At the HSE12+SOC level, a sheet of BaSbSe2F (P21/c) (1 layer) shows a theoretical smallest valence-to-conduction band gap at the same k-point of 2.279 eV.
At the hybrid DFT (HSE06) level, the (010) surface of Rb3LuF6 (C2/m) (6.6 Å film) shows a theoretical smallest valence-to-conduction band gap at the same k-point of 7.063 eV.
According to DFT (LDA), the Ag2 Br1 Cl1 (010) surface (Fmm2) (11.8 Å thick film) has a theoretical smallest valence-to-conduction band gap at the same k-point of 1.509 eV.
At the hybrid DFT (HSE06) level, the Ga1 O3 Si1 (11-20) surface (P-31m) (9.4 Å thick film) shows a theoretical smallest valence-to-conduction band gap at the same k-point of 4.766 eV.
At the r2SCAN+D3(BJ)-ATM level, a sheet of AlPSiS (P3m1) (3 layers) shows a theoretical smallest valence-to-conduction band gap at the same k-point of 0.853 eV.
At the DFT (r2SCAN) level, O2 Ti1 (Pnma) shows a theoretical smallest valence-to-conduction band gap at the same k-point of 3.753 eV. Experiment gives O2 Ti1 (anatase, I41/amd) a smallest direct gap of 3.98 eV (experiment quoted from earlier work).
According to HISS, SnGeO3 (R-3) has a theoretical smallest valence-to-conduction band gap at the same k-point of 4.289 eV.
At the hybrid DFT (HSE06) level, a sheet of WSeTe (Pmmn) (2 layers) shows a theoretical smallest valence-to-conduction band gap at the same k-point of 1.504 eV.
At the HSE03 level, the Cl6 Cs2 Hg1 Pd1 (100) surface (I4/mmm) (14.8 Å thick film) shows a theoretical smallest valence-to-conduction band gap at the same k-point of 2.545 eV.
At the hybrid DFT (HSE06) level, the (100) surface of Ga5P2Sb3 (Imm2) (4.1 Å film) shows a theoretical smallest valence-to-conduction band gap at the same k-point of 2.088 eV. As measured, GaP0.40Sb0.60 (alloy, zinc blende, F-43m) has a band gap of 1.04 eV (film, 300 K, spectroscopic ellipsometry).
At the hybrid DFT (HSE06) level, the Cd2 Hg2 S1 Se3 (11-20) surface (P3m1) (8.6 Å thick film) shows a theoretical smallest valence-to-conduction band gap at the same k-point of 1.994 eV.
At the r2SCAN+D3(BJ) level, a free-standing 2D crystal of At1 Po1 Rh1 (C2/m) (number of layers: 3) shows a theoretical smallest valence-to-conduction band gap at the same k-point of 0.667 eV.